DFT results

## GaAlNP (Pmm2)
SevenNet-0 (machine-learned potential) results
bulk modulus B$_{0}$: 87 GPa

## Sn$_{2}$GeSi$_{5}$ (Pmm2, #25)
DFT (PBE) results
bulk modulus B$_{0}$: 66 GPa

## PdMoGe$_{2}$ (P2$_{1}$, #4)
PET-OMat-S (machine-learned potential) results
bulk modulus B$_{0}$: 144 GPa

## SnSi$_{5}$ (P3m1, #156)
DFT-LDA results
bulk modulus B$_{0}$: 82 GPa

## SnSi4C5 (Imm2)
GFN1-xTB (tight binding) results
bulk modulus B$_{0}$: 195 GPa

## alpha-GaAgO$_{2}$
PET-MAD-S 1.6 (machine-learned potential) results
bulk modulus B$_{0}$: 150 GPa
lab value: bulk modulus 172 GPa (delafossite, powder, high-pressure X-ray diffraction)

## Ga$_{2}$InN$_{3}$ (P3m1, #156)
r2SCAN meta-GGA results
bulk modulus B$_{0}$: 169 GPa

## L12 Cu$_{3}$Pt
EAM (force field) results
bulk modulus B$_{0}$: 163 GPa

## Co$_{2}$Mo (Fd-3m, #227)
PET-OMat-S (machine-learned potential) results
bulk modulus B$_{0}$: 199 GPa

## AgGeAs (P4$_{2}$/mmc, #131)
DFT (PBEsol) results
bulk modulus B$_{0}$: 68 GPa

## PdSb$_{3}$ (Im-3, #204)
DFT (PBEsol) results
bulk modulus B$_{0}$: 80 GPa

## MgTaHg6 (P-6m2)
PET-OMat-S (machine-learned potential) results
bulk modulus B$_{0}$: 65 GPa

## Al$_{5}$P$_{2}$As$_{3}$ (R3m, #160)
GFN1-xTB (tight binding) results
bulk modulus B$_{0}$: 68 GPa

## HgZnS2 (P3m1)
PBE+D3(BJ) results
bulk modulus B$_{0}$: 64 GPa

## Be$_{2}$MgN$_{2}$ (P-3m1, #164)
CHGNet 0.3.0 (machine-learned potential) results
bulk modulus B$_{0}$: 178 GPa

## AlScO$_{3}$ (P6$_{3}$/mmc, #194)
DFT (PBEsol) results
bulk modulus B$_{0}$: 206 GPa
lab value: AlScO3 (orthorhombic perovskite, Pnma): bulk modulus 232 GPa (298 K)

## rock-salt TiN (Fm-3m, #225)
DFT (PBEsol) results
bulk modulus B$_{0}$: 302 GPa
lab value: bulk modulus 318 GPa (rock-salt)

## In3Sn (Cmmm)
DFT (PBE) results
bulk modulus B$_{0}$: 38 GPa

## WTiO$_{4}$ (Cmmm, #65)
DFT (PBE) results
bulk modulus B$_{0}$: 234 GPa

## Mg$_{7}$S$_{5}$Se$_{2}$ (I-4m2, #119)
DFT (PBEsol) results
bulk modulus B$_{0}$: 53 GPa

## ZnC2Se2 (Pc)
PET-OMAD-S (machine-learned potential) results
bulk modulus B$_{0}$: 68 GPa

## GaAlAsSb (P3m1)
DFT (PBE) results
bulk modulus B$_{0}$: 54 GPa

## CuNiRu$_{2}$ (R3m, #160)
PET-OMat-S (machine-learned potential) results
bulk modulus B$_{0}$: 211 GPa

## MgSiAs$_{2}$ (R-3m, #166)
PET-MAD-S 1.6 (machine-learned potential) results
bulk modulus B$_{0}$: 76 GPa